BaTiTe3 (P6_3/mmc), -2% isotropic strain within the (0001) plane
functional: r2SCAN
strain normal to the (0001) plane: 1.306 %

CSi2N4 (P2_1/m)
functional: PBEsol
theoretical smallest direct gap: 2.377 eV

TiNiCoAl (P4mm), with the lattice vectors of TiRhCoAl
functional: PBE
resistivity times mean free path, ρλ (mean over directions): 12.08 10⁻¹⁶ Ω m²
resistivity times mean free path, ρλ (in the basal plane): 11.23 10⁻¹⁶ Ω m²
resistivity times mean free path, ρλ (along c): 14.23 10⁻¹⁶ Ω m²

Ta2NbVO10 (Pm), external pressure of 3 GPa
functional: r2SCAN
lattice constant a: 3.894 Å
lattice constant b: 3.761 Å
lattice constant c: 12.65 Å
density: 5.966 g/cm³
mean distance to the nearest neighbour: 1.832 Å
shortest distance from O to its first shell of neighbours: 1.602 Å

Mn2CoCuGe2 (P-6m2)
functional: PBEsol
density: 8.578 g/cm³
mean distance to the nearest neighbour: 2.403 Å
lattice constant a: 4.045 Å
lattice constant c: 5.160 Å
mean distance from the Cu site to its 11 nearest neighbours: 2.567 Å

hexagonal dicobalt germanide (P6_3/mmc), external pressure of 20 GPa
functional: r2SCAN
density of states within about 0.2 eV of the Fermi level: 0.812 states/eV per atom

SnWO5 (Pmn21), +3% uniaxial strain along [100]
functional: PET-OMat-S (machine-learned potential)
remark: doubtful
energy relative to the unstrained cell: 8.630 meV/atom
uniaxial stress, positive in tension: 6.140 GPa

niobium(IV) selenide, 2D sheet, both in-plane lattice constants changed by -1.2%
functional: PBEsol
lowest optical phonon at the zone centre (negative if imaginary): 131.1 cm⁻¹

PbSnSbCl (Amm2)
functional: AM05
density of states within about 0.2 eV of the Fermi level: 0.328 states/eV per atom
mean Fermi velocity: 7.053 10⁵ m/s

cubic boron monoarsenide
functional: PBEsol
lattice constant a: 4.778 Å
density: 5.221 g/cm³
mean distance to the nearest neighbour: 2.069 Å
observed: a = 4.779 Å (powder, 300 K, X-ray diffraction), density 5.22 g/cm³

vanadium oxymonochloride, 2D sheet
functional: PBE+U
net moment: 0.67 μB/atom

Al5InN6 (P2/m)
functional: PBE
remark: doubtful: it includes the strain energy of another functional's geometry
energy of formation: -0.86 eV/atom

HfGe2TiO8 (Pmm2)
functional: MACE-MPA-0 (machine-learned potential)
remark: doubtful: it includes the strain energy of another functional's geometry
energy of formation: -2.44 eV/atom

ZrPtSi (P4/nmm)
functional: SevenNet-0 (machine-learned potential)
volume: 19.3 Å³/atom
observed: ZrPtSi (Pnma): volume 16.17 Å³/atom (295 K, diffraction)

ordered Zr0.75Hf0.25O2 (Amm2)
functional: HSE06@PBE
theoretical band gap: 6.18 eV

Ti3WSi4 (Pmmm)
functional: MACE-MPA-0 (machine-learned potential)
remark: without LO-TO splitting
top optical phonon: 378 cm-1